compound, symmetry, system, functional, remark, result, lab value
MoVC2, P-3m1, -, MACE-MPA-0 (machine-learned potential), -, formation energy per atom -0.16 eV/atom, -
ordered AlAs0.5Sb0.5, P-4m2, -, DFT-LDA, without LO-TO splitting, highest optical phonon frequency at Γ 367 1/cm, -
KNaLi2Se2, P4mm, -, SCAN, -, electron effective mass m* 0.29 m₀, -
hcp Ni, -, -, revPBE, doubtful, magnetic moment per atom 0.61 Bohr magnetons per atom, "Ni (fcc, Fm-3m): saturation moment per atom = 0.61 μB"
ordered In0.25Ga0.75Sb, P3m1, biaxially strained by +3% in the (0001) plane, GGA-PBEsol, -, lattice parameter a 4.513 angstrom; lattice parameter c 14.27 angstrom; crystallographic density D_x 5.351 g/cm3; mean nearest-neighbour (NN) spacing 2.693 angstrom; min. Ga–1NN distance 2.663 angstrom; largest Ga–ligand distance in the first coordination shell 2.728 angstrom, -
epsilon-FeSi, -, at 16 GPa, GGA-PBE, -, lattice parameter a 4.356 angstrom; crystallographic density D_x 6.746 g/cm3; mean nearest-neighbour (NN) spacing 2.241 angstrom; min. Fe–1NN distance 2.241 angstrom; largest Fe–ligand distance in the first coordination shell 2.673 angstrom; volumetric strain -6.083 %, "FeSi (cubic, P213) at ambient pressure: a = 4.49 Å, density = 6.21 g/cm³"
Cs2CuBiF6, Fm-3m, -, GGA-PBEsol, without LO-TO splitting, highest optical phonon frequency at Γ 377 1/cm, -
LaSO, Cmce, +1.5% axial strain in the [100] direction, GGA-PBEsol, -, cell volume per atom 19.0 A^3/atom, unstrained LaSO (Cmce): volume = 19.43 Å³/atom (diffraction)
Mn2NiGaN, P4/mmm, +3.6% shear strain between [001] and [100], SevenNet-l3i5 (machine-learned potential), -, energy difference ΔE with respect to the unstrained lattice 1.485 meV per atom; shearing stress 1.204 GPa, -
wurtzite AlN, -, lattice parameters set to GaN values, GGA-PBE, without LO-TO splitting, highest optical phonon frequency at Γ 632 1/cm, "AlN (F-43m): highest zone-centre phonon = 646 cm⁻¹ (film, infrared spectroscopic ellipsometry)"
Au2S, Pn-3m, at 6 GPa, AM05, without LO-TO splitting, highest optical phonon frequency at Γ 446 1/cm, -
4H-SiC, -, biaxially strained by -1.5% in the (0001) plane, Vashishta (force field), -, energy difference ΔE with respect to the unstrained lattice 6.781 meV per atom; mean in-plane stress (negative in compression) -7.287 GPa, -
In7GaTe4Se4, Pm, -, MACE-MPA-0+D3(BJ) (machine-learned potential), -, cell volume per atom 32.0 A^3/atom, -
K2MgCrF6, I4/mmm, at 5 GPa, TASK, -, magnetic moment per atom 0.40 Bohr magnetons per atom, -
ordered NbS0.5Se1.5, -, 2D slab, GGA-PBEsol, -, vacuum work function 5.72 eV, -
SbNbS4, P-6m2, biaxially strained by -1% in the (0001) plane, PBE+D3(BJ), -, lattice parameter a 3.384 angstrom; lattice parameter c 12.06 angstrom; crystallographic density D_x 4.759 g/cm3; mean nearest-neighbour (NN) spacing 2.552 angstrom; min. Nb–1NN distance 2.487 angstrom; largest Nb–ligand distance in the first coordination shell 2.487 angstrom, -
MoReS3Se, P3m1, biaxially strained by -1.5% in the (0001) plane, PBE+D3(BJ), -, density of states within about 0.2 eV of the Fermi energy 0.334 states/eV per atom; energy difference ΔE with respect to the unstrained lattice 4.706 meV per atom; mean in-plane stress (negative in compression) -3.049 GPa, -
GeSi13, R3, -, GFN1-xTB (tight binding), -, electron effective mass m* 0.39 m₀, -
ordered CdS0.8Se0.2, Imm2, "+2.4% uniaxial deformation along [001], cell otherwise fixed", GGA-PBEsol, -, calculated bandgap 0.72 eV, -
TiZrO4, P-4m2, -, GGA-PBEsol, -, cell volume per atom 10.4 A^3/atom, -
Mg3HgO4, Cmmm, -0.75% biaxial strain in the (100) plane, PET-OMAD-S (machine-learned potential), -, cell volume per atom 10.7 A^3/atom, -
Ga5InN4As2, P3m1, -, r²SCAN, -, cell volume per atom 15.6 A^3/atom, -
cubic CdF2, -, -, r²SCAN, -, cell volume per atom 13.0 A^3/atom, volume = 13.03 Å³/atom (diffraction)
tetragonal Sr2MgMoO6, -, -2.4% axial strain in the [100] direction, PET-OMat-S (machine-learned potential), -, "energy difference ΔE with respect to the unstrained lattice 4.359 meV per atom; σ (uniaxial, tension positive) -4.628 GPa", -